Calculated properties

Within r2SCAN, without spin-orbit coupling, Zn<sub>4</sub>In<sub>2</sub>As<sub>3</sub>I<sub>5</sub> (Pmm2, No. 25) is found to have a mean electron mass of 0.15 m_e.
Within Boltzmann equation in r2SCAN, CsAlSi<sub>7</sub>P<sub>2</sub> (P2<sub>1</sub>/m, No. 11) (temperature: 300) is found to have a mean lattice thermal conductivity at 300 K by the Boltzmann equation in r2SCAN of 10.79 W/(m K), a lattice thermal conductivity in r2SCAN at 300 K in the worst direction of 1.47 W/(m K), a ratio of the lattice thermal conductivity in r2SCAN at 300 K in the best direction to that in the worst of 11.6, a mean width of the phonons, as a share of their frequency, in r2SCAN at 300 K of 0.6 % and a share of the lattice thermal conductivity that is tunnelling between modes at 300 K by the Boltzmann equation in r2SCAN of 2.54 %.
Within Boltzmann equation in r2SCAN+U, with Mn's mass set to 207, Cd2NiMnO4 (P2/c) (temperature: 300, mass of: Mn, mass: 207.0) (remark: without scattering by spins) is found to have a lattice thermal conductivity along b at 300 K by the Boltzmann equation in r2SCAN+U, with one element's mass changed of 4.69 W/(m K) and a lattice thermal conductivity along c at 300 K by the Boltzmann equation in r2SCAN+U, with one element's mass changed of 5.00 W/(m K).
Within r2SCAN, Pt<sub>3</sub>B<sub>2</sub> (R-3c, No. 167) is found to have a phonon-limited resistivity at 300 K along the best direction in r2SCAN of 8.23 μΩ cm, a ratio of the highest to the lowest resistivity by direction in r2SCAN of 1.35, a phonon-limited resistivity at 77 K by Ziman's formula in r2SCAN of 1.72 μΩ cm, a rise of the phonon-limited resistivity with temperature at 300 K in r2SCAN of 0.380 % per K, a Drude lifetime of the electrons at 300 K in r2SCAN of 19.7 fs and a plasma energy in r2SCAN of 5.00 eV.
Within r2SCAN+rVV10, Si<sub>3</sub>B<sub>4</sub>O<sub>12</sub> (C2, No. 5) is found to have an energy of formation of -2.76 eV/atom.
Within HSE06, Ca<sub>2</sub>PbGeTe<sub>4</sub> (Pm, No. 6) is found to have a calculated least direct gap of 1.42 eV.
As measured, VPt3 (I4/mmm) has a formation enthalpy of -110 kJ/mol (direct synthesis calorimetry at 1473 K). Within r2SCAN, D022 VPt<sub>3</sub> is found to have an energy of formation of -0.52 eV/atom.
Hg<sub>3</sub>MoO<sub>6</sub> (Ia-3, No. 206) was studied in r2SCAN+U, where its calculated band gap equals 1.65 eV.
Within r2SCAN, SrCaZn2O2Te2 (P3m1) is found to have a net moment of 0.00 μB/atom.
Cr<sub>3</sub>Mo<sub>8</sub>N<sub>12</sub> (P-31m, No. 162) was studied in r2SCAN, where its bulk modulus equals 317 GPa.
Within r2SCAN, MgNb<sub>6</sub>O<sub>16</sub> (P1, No. 1) (temperature: 300) is found to have a lattice thermal conductivity in its best direction at 300 K by the Boltzmann equation in r2SCAN of 5.43 W/(m K), a mean lattice thermal conductivity with one isotope of each element at 300 K by the Boltzmann equation in r2SCAN of 4.29 W/(m K), a share of the heat-carrying phonons' scattering that is by four-phonon collisions at 300 K by the Boltzmann equation in r2SCAN of 4.5 %, a free path beyond which half of the heat is carried at 300 K by the Boltzmann equation in r2SCAN of 23.8 nm, a lattice thermal conductivity along a at 300 K by the Boltzmann equation in r2SCAN of 5.08 W/(m K) and a lattice thermal conductivity along b at 300 K by the Boltzmann equation in r2SCAN of 4.60 W/(m K).
Within r2SCAN, from the Fermi surface, SrCaNi<sub>2</sub>H<sub>6</sub> (Fm-3m, No. 225) is found to have a mean plasma frequency of 5.15 eV.